DFT results

With r2SCAN, we obtain for Co₂CaSiP [I4mm, no. 107] a mean atomic volume of 14.3 Å³/atom.

Calculations on C₉H₇ClN₂S₂ [P2₁, no. 4] with r2SCAN+rVV10 yield a mean atomic volume of 11.9 Å³/atom. Experiment gives it a volume of 12.81 Å³/atom (298 K, diffraction).

With r2SCAN, we obtain for Ti2Ni4Ga3 [C2/m] a mean atomic volume of 13.0 Å³/atom.

Calculations on GaRbGeSe₃ [Cmcm, no. 63] with r2SCAN+rVV10 yield a mean atomic volume of 27.3 Å³/atom.

Calculations on Rb₂SnO₆H₆ [R3̄, no. 148] with r2SCAN yield a mean atomic volume of 11.4 Å³/atom.

With r2SCAN, we obtain for MgSi [Cmcm, no. 63] a mean atomic volume of 18.6 Å³/atom.

Calculations on Au₂RhSr₆N [P2₁/c, no. 14] with r2SCAN yield a mean atomic volume of 30.0 Å³/atom.

Calculations on Ag₅HfMg₄ [P4/mmm, no. 123] with r2SCAN yield a mean atomic volume of 18.3 Å³/atom.

With r2SCAN+rVV10, we obtain for C₁₁H₁₁ClN₂O₂S [P1̄, no. 2] a mean atomic volume of 10.2 Å³/atom.

With r2SCAN, we obtain for Zn₄AuPd₃ [P4/mmm, no. 123] a mean atomic volume of 14.4 Å³/atom.

With r2SCAN, we obtain for La2Ni4AgSn3 [P-4m2] a mean atomic volume of 20.0 Å³/atom.

Calculations on Au₂MgBaSi₂ [P3̄m1, no. 164] with r2SCAN yield a mean atomic volume of 21.6 Å³/atom.

Calculations on GdCsSeS [P6̄m2, no. 187] with r2SCAN+rVV10 yield a mean atomic volume of 30.8 Å³/atom.

Calculations on WTeS [F4̄3m, no. 216] with r2SCAN yield a mean atomic volume of 22.7 Å³/atom.

With r2SCAN+U, we obtain for UHg₂CsI₆ [R3̄, no. 148] a mean atomic volume of 50.2 Å³/atom.

With r2SCAN+U, we obtain for PuMnTl₂Cl₈ [P1̄, no. 2] a mean atomic volume of 31.4 Å³/atom.

Calculations on LaZr2Rh2 [I4/mmm] with r2SCAN yield a mean atomic volume of 22.7 Å³/atom.

With r2SCAN+U, we obtain for CaCuP2O7 [P-1] a mean atomic volume of 11.7 Å³/atom. When CaCuP2O7 (P21/c) is measured, the volume is 11.77 Å³/atom (diffraction).

With r2SCAN, we obtain for ZnPtIrSc [Pmmm, no. 47] a mean atomic volume of 15.2 Å³/atom.

With r2SCAN, we obtain for GaZnRh₂ [P4/mmm, no. 123] a mean atomic volume of 13.4 Å³/atom.

Calculations on RuNbSrAs₂ [I4̄m2, no. 119] with r2SCAN yield a mean atomic volume of 21.2 Å³/atom.

With r2SCAN, we obtain for Gd₂BaSi₃O₁₀ [P2₁/m, no. 11] a mean atomic volume of 13.9 Å³/atom. Experimentally, it has a volume of 13.84 Å³/atom (diffraction).

With r2SCAN, we obtain for Rb₂TaI₆O₁₈ [R3̄, no. 148] a mean atomic volume of 16.4 Å³/atom.

Calculations on GaBa₃I₂ [C2/m, no. 12] with r2SCAN+rVV10 yield a mean atomic volume of 43.7 Å³/atom.